DFT results

Q: What does PBE+D3(BJ) give for WNbS2Se2 (P-6m2)?
A: The volume per atom is 19 Å3/atom.

Task: estimate the PBE result for CoRh2O4 (Fd-3m) (at 4 GPa).
Answer: max. atomic spin moment ms 2.230 μ_B
As measured, CoRh2O4 (cubic spinel, Fd-3m) at ambient pressure has an ordered moment of 3.11 μB (for Co, 4 K, neutron powder diffraction).

Task: estimate the SevenNet-l3i5 (machine-learned potential) result for V2TaMoSi4 (Pmm2) (remark: doubtful: it relaxed to a cell whose proportions differ from the given one's by over 8%).
Answer: K0 183 GPa

Q: What does r²SCAN give for PbBeSSe (Pmm2)?
A: The volume per atom is 24 Å3/atom.